Task: estimate the DFT-r2SCAN result for tetragonal rutile vanadium dioxide.
Answer: density of states within about 0.4 eV of the Fermi level 0.462 states/eV per atom, spin polarisation near the Fermi level 99.58 % and largest spin moment on one atom 0.960 μB

Q: What does DD-r2SCANH give for Al1 Ga3 In1 P5 (space group No. 8)?
A: The computed band gap is 2.39 eV.

Q: What does DFT-PBEsol give for Be2 P4 Si1 Sn1 (space group No. 82)?
A: The elastic constant C13 is 58.10 GPa, the elastic constant C33 is 143.9 GPa, the elastic constant C44 is 71.22 GPa, the Poisson's ratio (Hill average) is 0.225, the longitudinal speed of sound in a polycrystal is 7.031 km/s and the transverse speed of sound in a polycrystal is 4.187 km/s.

Task: estimate the r2SCAN+rVV10 result for the (101̄0) facet of In2 Ni3 (space group No. 194) (film 9.0 angstroms in thickness) (remark: doubtful: it includes the strain energy of another functional's geometry).
Answer: surface energy 1.61 J/m²

Task: estimate the DFT-PBEsol result for a (100) thin film of Cr1 Mo1 W1 (~9 Å thick, indexed on the ordered crystal's axes).
Answer: computed band gap 0.00 eV

Q: What does DFT-r2SCAN give for double perovskite Y₂CoMnO₆?
A: The lattice constant a is 5.227 Å, the lattice constant b is 5.568 Å, the lattice constant c is 9.101 Å, the density is 5.914 g/cm³, the mean distance to the nearest neighbour is 1.988 Å and the β of the conventional cell is 124.7 °.
Measurements on it find a = 5.223, b = 5.571 Å (300 K, neutron powder diffraction, on the paper's own axes).

Q: What does DFT (LDA) give for a neutral vacant Ga site (next to 4 P) in Al2 Ga2 N1 P3 (space group No. 1) (32-atom supercell, referenced to the pure elements) (remark: doubtful: it includes the strain energy of another functional's geometry)?
A: The formation energy is 3.94 eV.

Task: estimate the DFT-PBEsol result for a neutral vacant Co site in Co1 Hf3 (space group No. 63) (supercell of 24 atoms).
Answer: density of states within about 0.4 eV of the Fermi level 1.191 states/eV per atom

Q: What does WC give for CaLa3Pt2 (space group Pmc21)?
A: The density of states within about 0.4 eV of the Fermi level is 0.971 states/eV per atom.

Task: estimate the rVV10 result for a sheet of AlPSe3 (space group R3) (4 layers) (remark: doubtful).
Answer: electron affinity 4.42 eV

Q: What does DFT-HSE06 give for Pb2 S3 Se1 Sn2 (space group No. 99)?
A: The computed band gap is 0.35 eV.

Q: What does DFT-PBEsol give for the (100) facet of Fe1 Ge1 Sc1 (space group No. 139) (film 7.8 angstroms in thickness)?
A: The surface energy is 2.14 J/m².

Q: What does DFT-r2SCAN give for BaCu4P2 (space group C2/m)?
A: The volume is 17.3 Å³ per atom.

Q: What does r2SCAN+SOC give for a neutral Y-on-Au antisite in YRhAu2 (space group I4/mmm) (36-atom cell)?
A: The density of states within about 0.4 eV of the Fermi level is 0.328 states/eV per atom.

Task: estimate the DFT (LDA) result for an Ag substitutional on Pt in Mn3 Nb2 Pt1 (space group No. 166) (1 of 4 replaced).
Answer: density of states within about 0.4 eV of the Fermi level 1.190 states/eV per atom

Task: estimate the PET-OMat-S (machine-learned potential) result for Au1 Co1 Cu1 Sn3 (space group No. 164) (remark: without LO-TO splitting).
Answer: highest zone-center phonon frequency 223 cm⁻¹

Q: What does DFT-HSE06 give for TaNb11 (space group Immm)?
A: The density of states within about 0.4 eV of the Fermi level is 1.199 states/eV per atom.

Task: estimate the DFT-PBEsol result for the (100) facet of Hf1 Mo1 N6 Ti4 (space group No. 12) (film 9.1 angstroms in thickness).
Answer: work function 3.50 eV

Task: estimate the DFT-r2SCAN result for Si substituting for Al in AlB2 (space group P6/mmm) (1 in 8).
Answer: density of states within about 0.4 eV of the Fermi level 0.124 states/eV per atom

Q: What does DFT-HSE06 give for Al1 Ni1 Rh2 (space group No. 225)?
A: The density of states within about 0.2 eV of the Fermi level is 0.543 states/eV per atom, the spin polarisation near the Fermi level is -79.32 % and the largest spin moment on one atom is 1.333 μB.

Task: estimate the DFT-PBEsol result for a Na substitutional on Sr in Mg1 O6 Rh1 Sr2 (space group No. 148) (1 of 6 replaced) (remark: not the ground state; doubtful).
Answer: density of states within about 0.4 eV of the Fermi level 0.547 states/eV per atom, spin polarisation near the Fermi level -0.19 %, net spin moment of the cell 1.986 μB and largest spin moment on one atom 0.888 μB

Task: estimate the DFT-PBEsol result for a neutral C interstitial in Ti3Pd2Al2 (space group R-3m) (28-atom cell, from the pure elements).
Answer: formation energy 0.66 eV

Q: What does DFT-HSE06 give for a Fe substitutional on Co in Co2 P2 Ti1 (space group No. 164) (Fe doping level: 25%)?
A: The density of states within about 0.4 eV of the Fermi level is 0.413 states/eV per atom.

Task: estimate the DFT-HSE06 result for a Sn substitutional on Cr in potassium chromite (KCrO₂) (space group No. 12) (1 of 8 replaced) (remark: doubtful: the run may have ended in a false, metastable or unconverged electronic or spin state).
Answer: net spin moment of the cell 2 μB

Q: What does OFR2 give for the (100) surface of SrNi2Ga2 (space group P4/nmm) (8.4 Å film) (remark: doubtful: it includes the strain energy of another functional's geometry)?
A: The surface energy is 1.11 J/m².

Q: What does DFT-PBEsol give for the (010) facet of Ca5 La1 N4 (space group No. 12) (film 3.6 angstroms in thickness)?
A: The density of states within about 0.2 eV of the Fermi level is 0.238 states/eV per atom.

Task: estimate the PBEsol+DMFT result for Mn2VCo6Ge3 (space group Immm).
Answer: computed band gap 0.00 eV

Q: What does DFT-PBEsol give for a neutral vacant Cd site in Be1 Cd1 Se2 (space group No. 115) (supercell of 32 atoms) (remark: doubtful: the moment doesn't fit the electron count, so bands are partly filled on this k-mesh)?
A: The net spin moment of the cell is 1.548 μB and the largest spin moment on one atom is 0.172 μB.

Q: What does BEEF-vdW give for Sb substituting for Sn in YRh2Sn (space group P63/mmc) (1 in 8)?
A: The density of states within about 0.4 eV of the Fermi level is 0.731 states/eV per atom.

Task: estimate the DFT (LDA) result for a Hg substitutional on Ga in Al3 As3 Ga1 P1 (space group No. 25) (1 of 4 replaced) (remark: doubtful: it includes the strain energy of another functional's geometry).
Answer: substitution energy 1.60 eV

Task: estimate the DFT-r2SCAN result for the (001) facet of C1 N4 Nb1 Ti4 (space group No. 139) (film 10.6 angstroms in thickness).
Answer: surface energy 1.60 J/m²

Task: estimate the DFT-PBEsol result for a Si substitutional on Ga (site 4 of 4) in Ga9 Sc2 Ti1 (space group No. 123) (1 of 18 replaced).
Answer: density of states within about 0.4 eV of the Fermi level 0.423 states/eV per atom